Simulation summary

compound & symmetry & system & measured & functional & remark & result \\
\hline
SnGeSi & P3m1, no. 156 & neutral missing Si atom (next to 3 Ge and 1 Sn), simulation box of 24 atoms & - & PW91 & - & near-Fermi-level density of states (DOS, window half-width ≈ 0.4 eV) 0.154 states/eV per atom \\
RuPt & P-6m2 & (11-20) surface, 8.2 Å film & - & PET-OMat-S (machine-learned potential) & - & surface energy γ 2.3 J/m2 \\
Pr2O3 & P-3m1, no. 164 & (0001) surface plane, 5.9 Å thick & - & DFT (PBEsol) & doubtful & near-Fermi-level density of states (DOS, window half-width ≈ 0.2 eV) 3.684 states/eV per atom \\
La2S3 & Pnma, no. 62 & - & La2S3 (phase not stated): band gap 2.77 eV & PBEsol+D3 & - & calculated E_g 0.7 eV \\
In5AgSe8 & P-42m, no. 111 & - & a = 5.793, c = 11.622 Å (diffraction) & DFT (PBEsol) & - & lattice parameter a 5.785 Å; cell length c 11.66 Å \\
ScAg2 & - & (100) film, about 7 Å thick & - & DFT (PBE) & - & near-Fermi-level density of states (DOS, window half-width ≈ 0.2 eV) 0.809 states/eV per atom \\
K3B2Nb3O12 & P-62m, no. 189 & neutral missing B atom, vs. pure elements, 40 atoms/cell & - & DFT (PBE) & - & defect formation enthalpy ΔH_f 10.4 eV \\
hübnerite (WMnO4) & - & (0 0 1) surface plane, 5.0 Å thick & - & DFT (PBEsol) & - & surface energy γ 0.9 J/m2 \\
Nb5TaSb6 & Cm, no. 8 & - & - & DFT (PBEsol) & - & calculated energy separation between the highest filled and lowest empty states 0.000 eV \\
TiHfO4 & P2_1, no. 4 & - & - & DFT (PBEsol) & - & lattice parameter a 4.945 Å; b-axis length 5.033 Å; cell length c 5.113 Å \\
rock-salt ZrN & Fm-3m & - & - & PW91 & - & near-Fermi-level density of states (DOS, window half-width ≈ 0.4 eV) 0.337 states/eV per atom \\
T′-La2CuO4 & I4/mmm & - & - & DFT (PBEsol) & doubtful & near-Fermi-level density of states (DOS, window half-width ≈ 0.2 eV) 0.163 states/eV per atom \\
WSSe & P-3m1, no. 164 & ultrathin sheet, layer number N = 1 & - & PBE+D3(BJ) & - & cleavage energy E_cl 0.6 J/m2 \\
HfSTe & - & ultrathin sheet, in-plane strain ε_xx = ε_yy = +2% & - & DFT (PBE) & - & E_vac − E_CBM 4.6 eV \\
MgO & - & substitutional Zn impurity at the Mg site, 1 out of 27 & undoped MgO (Fm-3m): band gap 7.7 eV (approximate) & HSE06@PBE & - & calculated largest eigenvalue gap in the neighborhood of the Fermi level 6.415 eV; calculated energy separation between the highest filled and lowest empty states 6.415 eV \\
Gd2O2Se & P-3m1, no. 164 & (10-11) surface plane, 12.0 Å thick & - & SevenNet-0 (machine-learned potential) & - & surface energy γ 1.2 J/m2 \\